Computed values

crystal; space group; system; method; remark; result; observed
cubic perovskite lead hafnium oxide; -; at 3 GPa; PBE0@PBE; -; calculated direct band gap 4.206 eV; PbHfO3 (perovskite, Pbam) at ambient pressure: band gap 3.4 eV (optical measurement)
O6 Pb1 Sr1 Ti2; P4/mmm; +1% biaxial strain in the (001) plane; DFT-r2SCAN; -; "E_strain 2.463 meV per atom; average in-plane normal stress (+ tensile, − compressive) 3.513 GPa"; -
Mo1 S8 Sn1 W2; P-6m2; -; r²SCAN+rVV10; doubtful: the gap is so narrow that the bands may be crossed or inverted; calculated direct band gap 1.270 eV; -
cristobalite-like germanium(IV) selenide; I-42d; -1.6% uniaxial strain along [100]; DFT-PBEsol; -; calculated Eg 1.27 eV; unstrained GeSe2 (amorphous): optical gap 2.2 eV (optical absorption)
In1 Li1 O1; P4/mmm; +1% biaxial strain in the (001) plane; DFT-r2SCAN; -; cell volume per atom 13.5 A^3/atom; -
Hf1 O4 W1; Pc; +3.6% shear strain between [001] and [010]; DFT-PBEsol; -; "⟨dNN⟩ 2.035 angstrom; shortest center-to-vertex distance in the Hf coordination polyhedron 2.027 angstrom; maximum first-shell bond length around hafnium 2.198 angstrom"; -
Nb2 Se8 Ti1 V1; C2/m; -; AM05; -; total magnetic moment per atom 0.16 Bohr magnetons per atom; -
B2 RuHf; Pm-3m; -; PET-MAD-S 1.6 (machine-learned potential); -; cell volume per atom 17.0 A^3/atom; volume 16.77 Å³/atom (diffraction)
wurtzite aluminium nitride; P63mc; -2.25% uniaxial strain along [11-20], other dimensions held; DFT-HSE06; -; calculated Eg 5.83 eV; unstrained AlN (wurtzite, P63mc): band gap 6.3 eV (298 K)
MgHgTe10; C2/m; at 1 GPa; PET-OMAD-S (machine-learned potential); -; cell volume per atom 30.1 A^3/atom; -
PbCd3Se4; R3m; -; optB88-vdW; -; cell volume per atom 32.5 A^3/atom; -
lithium metaantimonate; R-3; -; DFT-r2SCAN; -; "density 5.184 g cm⁻³; ⟨dNN⟩ 1.994 angstrom; unit cell dimension a 5.211 angstrom; cell length c 14.44 angstrom; average distance from the Sb site to its 6 nearest neighbors 1.996 angstrom"; c = 14.57 Å (powder)
Ge1 N2 O1 Si1; Cc; +3% biaxial strain in the (001) plane, other dimensions held; DFT (LDA); -; calculated Eg 3.08 eV; -
Au1 Cu1; Pmmn; -; DFT-r2SCAN; -; "DOS near EF (about ±0.2 eV) 0.254 states/eV per atom; avg. Fermi velocity vF 11.15 10⁵ m/s"; -
Ca2 O4 S2 Ti1 Zr1; I4mm; on the lattice of Pb2ZrTiO4S2; DFT-r2SCAN; -; calculated Eg 2.46 eV; -
Cd3 Hg3 S4 Se2; Cm; -; DFT-PBEsol; -; formation energy -0.39 eV/atom; -
2H-tungsten telluride; -; -; PBE0@PBE; -; calculated direct band gap 2.173 eV; -
Ag2Nb3S6Te; Amm2; -; WC; -; cell volume per atom 19.0 A^3/atom; -
As4 Sn3; P-43m; -; DFT (LDA); -; incompressibility 45 GPa; -
Ca1 O6 Pb1 Zr2; Pmm2; -; SevenNet-0 (machine-learned potential); -; lowest optical phonon frequency at Γ (imaginary shown as negative) -109.7 1/cm; -
Ge2 Si2 Ta1 Ti1; C2; -; DFT (LDA); -; DOS near EF (about ±0.2 eV) 0.304 states/eV per atom; -
beta-germanium(IV) nitride; P63/m; +0.8% uniaxial strain along [0001]; DFT-PBE; -; cell volume per atom 12.8 A^3/atom; -
Ag6SiWO8; R3; -; PET-OMat-S (machine-learned potential); -; "polycrystalline shear modulus in the Voigt-Reuss-Hill approximation 11.48 GPa; aggregate Young's modulus Y (VRH) 31.87 GPa; C11 56.67 GPa; C12 33.19 GPa; C13 49.39 GPa; C33 80.74 GPa"; -
Ba2YInSe5; Cmc21; -; DFT-r2SCAN; -; maximum first-shell bond length around barium 3.884 angstrom; -
Nb1 W1; Pm-3m; -; DFT-r2SCAN; -; cell volume per atom 16.8 A^3/atom; -
Co1 Ge1 Pd1 Si1; Pmm2; -; PET-OMat-S (machine-learned potential); without LO-TO splitting; highest phonon wavenumber at q = 0 (without LO–TO splitting) 345 1/cm; -
N2 V1 W1; Pmm2; -; PET-OMAD-S (machine-learned potential); -; cell volume per atom 9.3 A^3/atom; -
titanium trialuminide; Cmmm; -; LAK; -; cell volume per atom 16.1 A^3/atom; -
hexagonal diamond elemental silicon; P63/mmc; -1% uniaxial strain along [1-100]; PW91; -; lowest optical phonon frequency at Γ (imaginary shown as negative) 102.9 1/cm; -
Au2 Cu1 Ge3; P-3m1; -0.75% biaxial strain in the (0001) plane; DFT-PBE; -; perpendicular strain ε⊥ along the (0001) normal 0.641 %; -
Mo1 S2 Se6 W3; P3m1; +1.2% uniaxial strain along [11-20]; rev-vdW-DF2; -; hole effective mass mh* harmonically averaged over directions 0.929 m₀; -
Bi5 Ga6 Sb1; Pmm2; -; DFT-PBEsol; -; cell volume per atom 31.1 A^3/atom; -